DFT results

Formula	Symmetry	experiment	Theory	Result
Zn₄S₃Se	P3m1	-	DFT-PBEsol	elastic modulus C33 143.0 GPa; elastic modulus C44 26.95 GPa; VRH Poisson's ratio 0.310; polycrystalline longitudinal sound velocity 5.093 km/s; polycrystalline transverse sound velocity 2.671 km/s; Θ_D (elastic) 327.8 K
Zr2SeTe3	P3m1	-	rVV10	elastic modulus C33 39.46 GPa; elastic modulus C44 5.49 GPa; VRH Poisson's ratio 0.323
greenockite (cadmium monosulfide)	-	C33 = 91.83 GPa (B4 (α-ZnS type), 300 K), C44 = 15.04 GPa (wurtzite), Poisson's ratio = 0.38 (hexagonal, 293 K, polycrystal average from single-crystal data), longitudinal speed of sound = 4.47 km/s, transverse speed of sound = 1.79 km/s, Debye temperature = 215 K (hexagonal)	DFT-PBE	elastic modulus C33 86.68 GPa; elastic modulus C44 14.84 GPa; VRH Poisson's ratio 0.356; polycrystalline longitudinal sound velocity 4.089 km/s; polycrystalline transverse sound velocity 1.933 km/s; Θ_D (elastic) 218.3 K
Hf₂S₃Se	P3m1	-	PBE+D3(BJ)	elastic modulus C33 44.12 GPa; elastic modulus C44 12.49 GPa; VRH Poisson's ratio 0.211
wurtzite AlP	P63mc	AlP (F-43m): microindentation hardness = 5.5 GPa	vdW-DF-C09	elastic modulus C33 170.8 GPa; elastic modulus C44 34.16 GPa; VRH Poisson's ratio 0.280; empirically predicted hardness H_V 6.435 GPa; polycrystalline longitudinal sound velocity 7.787 km/s; polycrystalline transverse sound velocity 4.305 km/s
Pt₄S₃Se₅	P3m1	-	optB88-vdW	elastic modulus C33 28.47 GPa; elastic modulus C44 23.22 GPa; VRH Poisson's ratio 0.234
ZnCdTe₂	P3m1	-	PBE+D3	elastic modulus C33 83.04 GPa; elastic modulus C44 13.17 GPa
wurtzite gallium mononitride	-	C33 = 379 GPa (wurtzite), C44 = 105 GPa (wurtzite), Poisson's ratio = 0.183 (298 K), Vickers hardness = 15.1 GPa, longitudinal speed of sound = 7.799 km/s (single crystal, average of measured single-crystal elastic constants), transverse speed of sound = 4.44 km/s (from the single-crystal elastic constants)	PBEsol+D3(BJ)	elastic modulus C33 372.6 GPa; elastic modulus C44 84.69 GPa; VRH Poisson's ratio 0.268; empirically predicted hardness H_V 15.24 GPa; polycrystalline longitudinal sound velocity 7.199 km/s; polycrystalline transverse sound velocity 4.053 km/s
InGa2AlO6	R3	-	DFT-PBE	elastic modulus C33 286.9 GPa; elastic modulus C44 74.13 GPa; VRH Poisson's ratio 0.299; polycrystalline longitudinal sound velocity 7.061 km/s; polycrystalline transverse sound velocity 3.779 km/s; Θ_D (elastic) 575.3 K
ZrMg₂GeO₆	R3	-	DFT-PBE	elastic modulus C33 199.8 GPa; elastic modulus C44 65.15 GPa; VRH Poisson's ratio 0.271; polycrystalline longitudinal sound velocity 7.172 km/s; polycrystalline transverse sound velocity 4.023 km/s; Θ_D (elastic) 596.9 K
ZnCdS₂	I4̄2d	-	DFT-PBE	elastic modulus C33 77.33 GPa; elastic modulus C44 34.11 GPa; VRH Poisson's ratio 0.326; polycrystalline longitudinal sound velocity 4.612 km/s; polycrystalline transverse sound velocity 2.343 km/s; Θ_D (elastic) 275.2 K
AlGaAsSb	P3m1	-	PBE+D3	elastic modulus C33 126.7 GPa; elastic modulus C44 26.74 GPa; VRH Poisson's ratio 0.256; empirically predicted hardness H_V 5.127 GPa; polycrystalline longitudinal sound velocity 4.756 km/s; polycrystalline transverse sound velocity 2.722 km/s
B₂S₂Te	I4₁md	-	DFT-PBE	elastic modulus C33 144.1 GPa; elastic modulus C44 60.79 GPa; VRH Poisson's ratio 0.156; polycrystalline longitudinal sound velocity 5.960 km/s; polycrystalline transverse sound velocity 3.806 km/s; Θ_D (elastic) 483.6 K
Ge₇Si₃	R3m	-	GFN1-xTB (tight binding)	elastic modulus C33 132.5 GPa; elastic modulus C44 33.51 GPa
Al₂NaKTe₄	I422	-	rev-vdW-DF2	elastic modulus C33 69.70 GPa; elastic modulus C44 14.10 GPa; VRH Poisson's ratio 0.251; polycrystalline longitudinal sound velocity 3.130 km/s; polycrystalline transverse sound velocity 1.804 km/s; Θ_D (elastic) 191.3 K
AlGaP₂	R3m	-	DFT-PBEsol	elastic modulus C33 170.1 GPa; elastic modulus C44 43.16 GPa; VRH Poisson's ratio 0.260; empirically predicted hardness H_V 7.401 GPa; polycrystalline longitudinal sound velocity 6.828 km/s; polycrystalline transverse sound velocity 3.887 km/s